DFT results

NiPtZn2, (110) slab, ~9 Å thick ({101} of the parent tetragonal lattice) by LDA => calculated band gap 0.0 eV
ordered W0.5Mo0.5S1.5Se0.5 [Pm], atomically thin sheet, 1 ML by HSE06 => calculated band gap 2.2 eV
BaPb3(0001) slab [R-3m], 22.6 Å thick film by r²SCAN => calculated band gap 0.0 eV [expt.: bulk BaPb3 (R-3m): band gap 0 eV (a metal, no gap)]
AsBr3Cl2Mg4 [P-62m] by HSE06 => calculated band gap 3.0 eV
AsGa3P2 [P3m1] by r²SCAN => calculated band gap 1.6 eV
CdS(10-10) slab [P6_3mc], 10.9 Å thick film by WC => calculated band gap 1.3 eV [expt.: bulk CdS (zincblende, F-43m): band gap 2.53 eV (300 K, direct)]
Ag3Au, (111) slab, thickness ≈ 7 Å, Cd substituted for the outermost Ag by PBE+D3(BJ) => calculated band gap 0.0 eV
Pb7S6Se [C2/m] by HSE06@PBE => calculated band gap 0.8 eV
CHfN2Ti2(110) slab [I4/mmm], 8.8 Å thick film by PBEsol => calculated band gap 0.0 eV
Ag [Fm-3m], (110) surface, 10.0 Å film by rev-vdW-DF2 => calculated band gap 0.0 eV [expt.: bulk Ag (Fm-3m): band gap 0 eV (a metal, no gap)]
ordered Ta0.5Nb0.5(010) slab [Cmmm], 13.9 Å thick film by PBE => calculated band gap 0.0 eV
CuPt-ordered Al0.5Ga0.5As [R3m] by HSE06@PBE => calculated band gap 1.6 eV
ordered Sn0.5Si0.5O2 [Pmmm] by HSE06@PBE => calculated band gap 3.7 eV
ordered Ge0.25Si0.75C [R3m] by PBE => calculated band gap 1.3 eV
ClOPSb2 [P4/nmm] by PBE => calculated band gap 0.0 eV
CaMgSi, (010) slab, approximately 9 Å thick by r2SCAN+rVV10 => calculated band gap 0.5 eV
NbO5V(010) slab [Cm], 7.4 Å thick film by PBE0+D3(BJ)-ATM => calculated band gap 4.2 eV
AsCaTe3 [R-3] by LDA => calculated band gap 0.7 eV
alpha-AlF3 by PBE0 => calculated band gap 10.7 eV [expt.: band gap 11.0 eV (approximate value)]
Sb2Se3, atomically thin sheet by PBE => calculated band gap 0.8 eV
CsRbF2 [R-3m], (11-20) surface, 4.2 Å film by HSE06@PBE => calculated band gap 6.3 eV
2H-SiC [P63mc], (10-10) surface, 8.0 Å film, hydrogen-capped by HSE06@PBE => calculated band gap 4.0 eV [expt.: bulk SiC (2H, P63mc): band gap 3.2 eV]
Al2GeO7Si(010) slab [Cm], 11.8 Å thick film by revPBE => calculated band gap 3.1 eV
4H-S2Sn by LDA => calculated band gap 0.8 eV [expt.: band gap 2.22 eV (4-layer polytype, optical absorption)]